{"compound": "IrCo₅Ni₄", "space_group": "P3m1, no. 156", "method": "GGA-PBEsol", "a [Å]": 2.519, "unit-cell parameter c [Å]": 19.95}
{"compound": "beta-germanium nitride", "space_group": "P6₃/m, no. 176", "system": "manganese substitutional on germanium (Mn_Ge), on 1 of 18 sublattice sites", "method": "HSE06", "a [Å]": 8.032, "unit-cell parameter c [Å]": 3.076, "⟨d⟩ from the doped site to its 4 NNs [Å]": 1.847, "lattice volume change on a per-atom basis [%]": 0.134}
{"compound": "In₅GaP₆", "space_group": "P1, no. 1", "system": "silicon substitutional on phosphorus (Si_P) (site 2 of 3), on 1 of 18 sublattice sites", "method": "r²SCAN", "a [Å]": 5.825, "lattice constant b [Å]": 7.149, "unit-cell parameter c [Å]": 8.264, "⟨d⟩ from the doped site to its 4 NNs [Å]": 2.519, "lattice volume change on a per-atom basis [%]": 0.400}
{"compound": "SrPdTe", "space_group": "P6₃/mmc, no. 194", "system": "iodine substitutional on tellurium (I_Te), on 1 of 18 sublattice sites", "method": "r²SCAN", "a [Å]": 4.656, "unit-cell parameter c [Å]": 8.534, "⟨d⟩ from the doped site to its 3 NNs [Å]": 2.785, "lattice volume change on a per-atom basis [%]": 0.446}
{"compound": "Ge₇Si₅", "space_group": "Pm, no. 6", "method": "r²SCAN", "a [Å]": 5.559, "lattice constant b [Å]": 3.939, "unit-cell parameter c [Å]": 11.83}
{"compound": "gray tin (Sn)", "system": "substitutional Re dopant, substitution level 1/32", "method": "r²SCAN", "a [Å]": 6.531, "⟨d⟩ from the doped site to its 4 NNs [Å]": 2.602, "lattice volume change on a per-atom basis [%]": -1.658}
{"compound": "RuCo₂Ni₂Al₅", "space_group": "Cm, no. 8", "system": "zinc substitutional on cobalt (Zn_Co) (14-fold site), on 1 of 6 sublattice sites", "method": "GGA-PBEsol", "a [Å]": 7.078, "lattice constant b [Å]": 4.080, "unit-cell parameter c [Å]": 8.680, "⟨d⟩ from the doped site to its 14 NNs [Å]": 2.713, "lattice volume change on a per-atom basis [%]": 1.495}
{"compound": "chalcopyrite-type zinc silicon phosphide", "system": "hafnium substitutional on zinc (Hf_Zn), on 1 of 8 sublattice sites", "method": "r²SCAN", "a [Å]": 5.416, "unit-cell parameter c [Å]": 10.49, "⟨d⟩ from the doped site to its 4 NNs [Å]": 2.483, "lattice volume change on a per-atom basis [%]": 1.891}
{"compound": "Mn₂Ge", "space_group": "P6₃/mmc, no. 194", "method": "r²SCAN", "a [Å]": 4.243, "unit-cell parameter c [Å]": 5.277}
{"compound": "MoAl", "space_group": "P4/nmm, no. 129", "method": "r²SCAN", "a [Å]": 3.215, "unit-cell parameter c [Å]": 5.895, "ρ_calc [g/cm3]": 6.699, "⟨dNN⟩ [Å]": 2.687, "average distance between Mo and its 14 nearest neighbours [Å]": 2.879}
{"compound": "CaNi4Au8", "space_group": "C2/m", "system": "Ga substituting for Au (14-fold site), 1 in 16", "method": "r²SCAN", "a [Å]": 10.34, "lattice constant b [Å]": 9.033, "unit-cell parameter c [Å]": 5.228, "⟨d⟩ from the doped site to its 14 NNs [Å]": 2.954, "lattice volume change on a per-atom basis [%]": -0.351}
{"compound": "Ba₂PtAuAl₄", "system": "film, in (010) orientation,, thickness: approx. 8 Å, indexing: ordered cell", "method": "GGA-PBEsol", "a [Å]": 7.343, "lattice constant b [Å]": 12.31, "⟨dNN⟩ [Å]": 2.684, "geometric thickness (center to center of the outermost atoms) [Å]": 6.526}
{"compound": "Ti2WSeTe5", "space_group": "Cm", "method": "r2SCAN+rVV10", "a [Å]": 6.285, "lattice constant b [Å]": 10.92, "unit-cell parameter c [Å]": 7.144, "ρ_calc [g/cm3]": 7.034, "⟨dNN⟩ [Å]": 2.653, "average distance between W and its 6 nearest neighbours [Å]": 2.702}
{"compound": "barium manganese fluoride", "space_group": "Cmc2₁, no. 36", "system": "chromium substitutional on manganese (Cr_Mn), on 1 of 4 sublattice sites", "method": "HSE06", "remark": "not the ground state", "a [Å]": 4.174, "lattice constant b [Å]": 15.26, "unit-cell parameter c [Å]": 6.098, "⟨d⟩ from the doped site to its 6 NNs [Å]": 2.131, "lattice volume change on a per-atom basis [%]": -0.288}
{"compound": "Fe₂CoSn₃", "space_group": "Cmmm, no. 65", "system": "platinum substitutional on cobalt (Pt_Co), on 1 of 6 sublattice sites", "method": "r²SCAN", "a [Å]": 5.322, "lattice constant b [Å]": 9.227, "unit-cell parameter c [Å]": 4.520, "⟨d⟩ from the doped site to its 10 NNs [Å]": 2.758, "lattice volume change on a per-atom basis [%]": 1.343}
{"compound": "Nb₂MoAl₉", "space_group": "C2/m, no. 12", "system": "gallium substitutional on aluminum (Ga_Al) (site 5 of 5), on 1 of 27 sublattice sites", "method": "r²SCAN", "remark": "doubtful: the cells may differ in a second way, such as a distortion that only some of them made, so their differences needn't come from the stated change", "a [Å]": 9.299, "lattice constant b [Å]": 3.854, "unit-cell parameter c [Å]": 11.34, "⟨d⟩ from the doped site to its 12 NNs [Å]": 2.814, "lattice volume change on a per-atom basis [%]": -0.126}
{"compound": "thortveitite (Sc2Si2O7)", "space_group": "C2/m", "method": "r²SCAN", "a [Å]": 6.513, "lattice constant b [Å]": 8.499, "unit-cell parameter c [Å]": 4.689, "measured": "a = 6.503, b = 8.498, c = 4.682 Å (structure refinement, on the paper's own axes)"}
{"compound": "AlB2-type molybdenum diboride", "method": "r²SCAN", "a [Å]": 3.020, "unit-cell parameter c [Å]": 3.327, "measured": "a = 3.04, c = 3.07 Å (C32)"}
{"compound": "CdSe", "space_group": "Fm-3m", "system": "In substituting for Cd, 1 in 27", "method": "r²SCAN", "a [Å]": 5.689, "⟨d⟩ from the doped site to its 6 NNs [Å]": 2.798, "lattice volume change on a per-atom basis [%]": 0.193}
{"compound": "Hf₃Pt₂Se₁₀", "space_group": "C2/m, no. 12", "system": "iodine substitutional on selenium (I_Se) (site 5 of 5), doped with 5% iodine", "method": "r2SCAN+D3(BJ)", "a [Å]": 13.87, "lattice constant b [Å]": 3.748, "unit-cell parameter c [Å]": 14.15, "lattice volume change on a per-atom basis [%]": 1.266}
{"compound": "Sr3Al2Si2", "space_group": "Immm", "method": "r²SCAN", "a [Å]": 4.205, "lattice constant b [Å]": 4.855, "unit-cell parameter c [Å]": 19.18, "measured": "a = 4.07, b = 4.825, c = 18.991 Å (diffraction, on the paper's own axes)"}
{"compound": "HfVS₄", "space_group": "P3̄m1, no. 164", "system": "indium substitutional on vanadium (In_V), on 1 of 6 sublattice sites", "method": "r2SCAN+D3(BJ)", "a [Å]": 3.527, "⟨d⟩ from the doped site to its 6 NNs [Å]": 2.613, "lattice volume change on a per-atom basis [%]": 2.950}
{"compound": "A15 Ta3Au", "space_group": "Pm-3n", "method": "r²SCAN", "a [Å]": 5.211, "measured": "a = 5.222 Å (Cr3Si type)"}
{"compound": "MgLa₂MnO₆", "space_group": "R3̄, no. 148", "method": "HSE06", "a [Å]": 5.502, "unit-cell parameter c [Å]": 13.23, "ρ_calc [g/cm3]": 6.505, "⟨dNN⟩ [Å]": 2.008, "minimum nearest-neighbour distance [Å]": 1.886}
{"compound": "orthorhombic germanium selenide", "system": "tellurium substitutional on germanium (Te_Ge), on 1 of 16 sublattice sites", "method": "r2SCAN+rVV10", "a [Å]": 11.02, "lattice constant b [Å]": 3.809, "unit-cell parameter c [Å]": 4.647, "⟨d⟩ from the doped site to its 3 NNs [Å]": 2.841, "lattice volume change on a per-atom basis [%]": 2.335}
{"compound": "Zr3Ni4Sb2As2", "space_group": "Fmm2", "method": "r²SCAN", "a [Å]": 8.479, "lattice constant b [Å]": 8.479, "unit-cell parameter c [Å]": 11.49}
{"compound": "HgSn3SbP", "space_group": "P21/m", "method": "GGA-PBEsol", "a [Å]": 7.201, "lattice constant b [Å]": 3.943, "unit-cell parameter c [Å]": 11.41, "ρ_calc [g/cm3]": 7.454, "⟨dNN⟩ [Å]": 2.803, "angle between the a and c axes of the conventional cell [°]": 102.6}
{"compound": "Cs₂TeCl₄I₂", "space_group": "I4/mmm, no. 139", "method": "HSE06", "a [Å]": 8.097, "unit-cell parameter c [Å]": 10.82, "ρ_calc [g/cm3]": 3.694, "⟨dNN⟩ [Å]": 2.944, "minimum nearest-neighbour distance [Å]": 2.546}
{"compound": "Hf3S4SeTe", "space_group": "Cm", "system": "P substituting for Se, 1 in 4", "method": "r2SCAN+D3(BJ)", "a [Å]": 19.30, "lattice constant b [Å]": 3.658, "unit-cell parameter c [Å]": 6.248, "⟨d⟩ from the doped site to its 3 NNs [Å]": 2.510, "lattice volume change on a per-atom basis [%]": -0.456}
{"compound": "zircon-type ZrSiO₄", "system": "iridium substitutional on zirconium (Ir_Zr), on 1 of 6 sublattice sites", "method": "GGA-PBEsol", "a [Å]": 6.607, "unit-cell parameter c [Å]": 5.989, "⟨d⟩ from the doped site to its 8 NNs [Å]": 2.208, "lattice volume change on a per-atom basis [%]": -0.283}
{"compound": "Bi₂Se₃O₁₀", "space_group": "C2/c, no. 15", "system": "silicon substitutional on selenium (Si_Se) (3-fold site), on 1 of 6 sublattice sites", "method": "HSE06", "a [Å]": 16.48, "lattice constant b [Å]": 7.609, "unit-cell parameter c [Å]": 8.267, "⟨d⟩ from the doped site to its 3 NNs [Å]": 1.612, "lattice volume change on a per-atom basis [%]": 2.650}
{"compound": "MgB7", "space_group": "C2/m", "system": "Pb substituting for B (site 2 of 5), 1 in 56", "method": "r²SCAN", "a [Å]": 10.17, "lattice constant b [Å]": 10.68, "unit-cell parameter c [Å]": 6.084, "⟨d⟩ from the doped site to its 3 NNs [Å]": 2.171, "lattice volume change on a per-atom basis [%]": 5.303}